Computed values

compound  symmetry  case  theory  result  expt.
ordered ScNiGe₀.₅Si₀.₅  #187  using the Nd₂Ni₂GeSi cell parameters  HISS  computed band gap 0.00 eV  -
InGa2P3  I-4m2  -  DFT (r2SCAN)  lattice constant a 3.951 Å; lattice constant c 16.89 Å; density 4.374 g/cm³; mean distance to the nearest neighbour 2.401 Å; shortest distance from In to its first shell of neighbours 2.522 Å; longest distance from In to its first shell of neighbours 2.522 Å  -
Li1 N1 Se1 Th1  #166  -  PBE0-1/3  computed smallest direct gap 4.159 eV; shear modulus (Hill average) 48.94 GPa; Young's modulus (Hill average) 123.0 GPa; elastic constant C11 162.2 GPa; elastic constant C12 68.69 GPa; elastic constant C13 44.34 GPa  -
Hg3 Pb1 Te4  #215  -  TASK  hole mass (harmonic mean over directions) 1.980 m_e  -
ordered Ga₀.₂₅Al₀.₇₅N  #166  -  hybrid DFT (HSE06)  computed smallest direct gap 5.354 eV  Ga0.25Al0.75N (alloy, P63mc): band gap 5.2 eV (film, doped, 295 K, photoluminescence)
F1 I2 Y1  #194  biaxially strained by +3% in the (112̄0) plane  HSE06+D3  strain normal to the (11-20) plane -1.323 %  -
Al1 B2  #191  uniaxially strained by +1% along [0001]  OFR2  volume 8.6 Å³/atom  -
ordered Mg₀.₅Hg₀.₅BeTe₂  #156  -  rMGGAC  mean electron mass 0.55 m_e  -
Au1 I2 K3  #139  -  r2SCAN-L  energy of formation -1.28 eV/atom  -
Ag1 Al2 Ni1  #225  -  DFT (PBEsol)  energy of formation -0.29 eV/atom  -
MgCd4O5  I4/m  -  hybrid DFT (HSE06)  energy of formation -1.35 eV/atom  -
Co1 Mo4 P1  #97  -  hybrid DFT (HSE06)  energy of formation -0.10 eV/atom  -
Sn1 Ta1 V1  #74  -  DFT (LDA)  density of states within about 0.4 eV of the Fermi level 0.869 states/eV per atom  -
N2SeS2O2  C2/c  at 0.5 GPa  r2SCAN+D3(BJ)  volume 17.1 Å³/atom  -
Nb1 Sb1 Ti1  #129  -  hybrid DFT (HSE06)  volume 18.7 Å³/atom  -
ordered Ba₀.₅Sr₀.₅CuSb  #44  -  DFT (r2SCAN)  mean distance from Sr to its 12 nearest neighbours 3.495 Å  -
Mo4 Pt3 Rh1  #35  -  OFR2  computed band gap 0.00 eV  -
Hg4Se3S  Amm2  at 2 GPa  MACE-MPA-0 (machine-learned potential)  volume 30.1 Å³/atom  -
ordered Mg₀.₅Cd₀.₂₅Zn₀.₂₅S  #156  -  DFT (r2SCAN)  energy of formation -1.27 eV/atom  -
Ba2GaSi3  Pmm2  -  DFT (PBEsol)  energy of formation -0.47 eV/atom  -
Ba1 Ga2 N4 Si1  #121  -  mBJ  computed band gap 1.40 eV  -
Ga2 Ir1  #71  using the IrAl₂ cell parameters  DFT (PBEsol)  phonon-limited resistivity at 300 K 26.8 μΩ cm  -
ordered ZnSn₀.₅Ge₀.₅O₃  #146  -  evGW0@r2SCAN  computed band gap 4.25 eV  -
Au1 Ca2 Sr1  #99  -  DFT (r2SCAN)  phonon-limited resistivity at 300 K 17.8 μΩ cm  -